Simulation summary

Crystal; Space group; measured; Theory; Result
Th3P4-type La3S4; -; -; r2SCAN; "ħω_p 2.1 eV; root mean square electron velocity on the Fermi surface 0.19 ×10⁶ m/s; N_↑(E_F) + N_↓(E_F) 1.14 per eV per atom; λ_e-ph 1.61; electron-phonon coupling parameter for transport 1.54; λ_tr-weighted median phonon energy 11 meV"
hexagonal ErIr3B2; P6/mmm; -; r2SCAN; "ħω_p 4.4 eV; root mean square electron velocity on the Fermi surface 0.57 ×10⁶ m/s; N_↑(E_F) + N_↓(E_F) 0.30 per eV per atom; λ_e-ph 1.08; electron-phonon coupling parameter for transport 1.22; λ_tr-weighted median phonon energy 6.8 meV"
tetragonal BaIr2GaAs; I4mm; -; PBEsol + SOC; "ħω_p 3.0 eV; root mean square electron velocity on the Fermi surface 0.54 ×10⁶ m/s; logarithmic average phonon frequency ω_log 12 meV; root-mean-square phonon energy ħω_2 weighted by electron–phonon coupling 15 meV; λ⟨ω²⟩ 48 meV²; phonon energy at which the cumulative electron-phonon coupling λ(ω) reaches half its total 11 meV"
YSi3; I4/mmm; -; r2SCAN; "ħω_p 4.2 eV; root mean square electron velocity on the Fermi surface 0.59 ×10⁶ m/s; N_↑(E_F) + N_↓(E_F) 0.35 per eV per atom; λ_e-ph 0.61; electron-phonon coupling parameter for transport 0.62; λ_tr-weighted median phonon energy 20 meV"
Y8Si11; Imm2; -; r2SCAN; "ω_p (E ∥ a) 2.4 eV; b-axis plasma energy 3.4 eV; ħω_p,c 1.9 eV"
orthorhombic W2CoB2; Immm; -; r2SCAN; "ω_p (E ∥ a) 4.4 eV; b-axis plasma energy 5.2 eV; ħω_p,c 3.8 eV"
tetragonal NdRhSi3; I4mm; -; r2SCAN; "ħω_p 4.4 eV; root mean square electron velocity on the Fermi surface 0.63 ×10⁶ m/s; logarithmic average phonon frequency ω_log 20 meV; root-mean-square phonon energy ħω_2 weighted by electron–phonon coupling 26 meV; λ⟨ω²⟩ 350 meV²; phonon energy at which the cumulative electron-phonon coupling λ(ω) reaches half its total 17 meV"
tetragonal dinickel boride; I4/mcm; -; r2SCAN; "ħω_p 5.1 eV; root mean square electron velocity on the Fermi surface 0.38 ×10⁶ m/s; logarithmic average phonon frequency ω_log 28 meV; root-mean-square phonon energy ħω_2 weighted by electron–phonon coupling 36 meV; λ⟨ω²⟩ 270 meV²; phonon energy at which the cumulative electron-phonon coupling λ(ω) reaches half its total 26 meV"
orthorhombic FePt5; Cmmm; -; PBEsol; "ħω_p (majority spin) 4.0 eV; majority-spin DOS at E_F 0.50 per eV per atom; EPC constant λ (majority spin) 0.31; electron–phonon transport coupling constant λ_tr for majority-spin carriers 0.30; plasma frequency of the minority-spin carriers 3.3 eV; Fermi-level DOS of minority-spin electrons 0.54 per eV per atom"
Heusler MgNi2Sb; -; -; PBEsol + SOC; "ħω_p 5.6 eV; root mean square electron velocity on the Fermi surface 0.64 ×10⁶ m/s; logarithmic average phonon frequency ω_log 9.6 meV; root-mean-square phonon energy ħω_2 weighted by electron–phonon coupling 12 meV; λ⟨ω²⟩ 80 meV²; phonon energy at which the cumulative electron-phonon coupling λ(ω) reaches half its total 8.7 meV"
orthorhombic Sr3ZnIn; Cmcm; -; r2SCAN; "ħω_p 2.4 eV; root mean square electron velocity on the Fermi surface 0.36 ×10⁶ m/s; N_↑(E_F) + N_↓(E_F) 0.63 per eV per atom; λ_e-ph 0.33; electron-phonon coupling parameter for transport 0.37; λ_tr-weighted median phonon energy 6.9 meV"
SrPdZn; Pnma; -; r2SCAN; "ħω_p 4.3 eV; root mean square electron velocity on the Fermi surface 0.65 ×10⁶ m/s; logarithmic average phonon frequency ω_log 11 meV; root-mean-square phonon energy ħω_2 weighted by electron–phonon coupling 12 meV; λ⟨ω²⟩ 40 meV²; phonon energy at which the cumulative electron-phonon coupling λ(ω) reaches half its total 11 meV"
tetragonal Pt2PdIn; P4/mmm; -; r2SCAN; "ω_p (E ∥ a) 5.1 eV; ħω_p,c 4.6 eV"
tetragonal Ta8Rh; I4/mmm; -; r2SCAN; "ħω_p 5.1 eV; root mean square electron velocity on the Fermi surface 0.48 ×10⁶ m/s; logarithmic average phonon frequency ω_log 14 meV; root-mean-square phonon energy ħω_2 weighted by electron–phonon coupling 16 meV; λ⟨ω²⟩ 130 meV²; phonon energy at which the cumulative electron-phonon coupling λ(ω) reaches half its total 15 meV"
TaRh3Al2; P4/mmm; -; PBEsol + SOC; "ω_p (E ∥ a) 5.3 eV; ħω_p,c 5.2 eV"
D024 TiPd3; P63/mmc; -; r2SCAN; "ω_p (E ∥ a) 2.2 eV; ħω_p,c 2.6 eV"
orthorhombic CaBi2; Cmcm; electron–phonon coupling constant = 0.59 (orthorhombic ZrSi2 type, single crystal, by McMillan's formula, specific heat with McMillan formula); PBEsol + SOC; "ħω_p 3.3 eV; root mean square electron velocity on the Fermi surface 0.56 ×10⁶ m/s; N_↑(E_F) + N_↓(E_F) 0.40 per eV per atom; λ_e-ph 0.54; electron-phonon coupling parameter for transport 0.57; λ_tr-weighted median phonon energy 7.6 meV"
orthorhombic Y3Co3Si7; Amm2; -; r2SCAN; "ω_p (E ∥ a) 3.9 eV; b-axis plasma energy 4.1 eV; ħω_p,c 2.1 eV"
orthorhombic Pd2PtAg; Cmmm; -; PBEsol + SOC; "ħω_p 5.7 eV; root mean square electron velocity on the Fermi surface 0.43 ×10⁶ m/s; logarithmic average phonon frequency ω_log 14 meV; root-mean-square phonon energy ħω_2 weighted by electron–phonon coupling 16 meV; λ⟨ω²⟩ 59 meV²; phonon energy at which the cumulative electron-phonon coupling λ(ω) reaches half its total 14 meV"
cubic Co7NiSi16; Fm-3m; -; r2SCAN; "ħω_p 5.9 eV; root mean square electron velocity on the Fermi surface 0.78 ×10⁶ m/s; logarithmic average phonon frequency ω_log 28 meV; root-mean-square phonon energy ħω_2 weighted by electron–phonon coupling 34 meV; λ⟨ω²⟩ 390 meV²; phonon energy at which the cumulative electron-phonon coupling λ(ω) reaches half its total 35 meV"
tetragonal LaZnAl2Si; I4mm; -; r2SCAN; "ω_p (E ∥ a) 4.7 eV; ħω_p,c 5.5 eV"
CaRu2P2; I4/mmm; -; r2SCAN; "ħω_p 4.2 eV; root mean square electron velocity on the Fermi surface 0.66 ×10⁶ m/s; logarithmic average phonon frequency ω_log 19 meV; root-mean-square phonon energy ħω_2 weighted by electron–phonon coupling 27 meV; λ⟨ω²⟩ 210 meV²; phonon energy at which the cumulative electron-phonon coupling λ(ω) reaches half its total 20 meV"
orthorhombic TiCu3; Pmmn; -; r2SCAN; "ω_p (E ∥ a) 3.4 eV; b-axis plasma energy 4.7 eV; ħω_p,c 3.1 eV"
tetragonal SrAuAl6; P4/mmm; -; PBEsol + SOC; "ħω_p 4.2 eV; root mean square electron velocity on the Fermi surface 0.76 ×10⁶ m/s; N_↑(E_F) + N_↓(E_F) 0.23 per eV per atom; λ_e-ph 0.25; electron-phonon coupling parameter for transport 0.25; λ_tr-weighted median phonon energy 21 meV"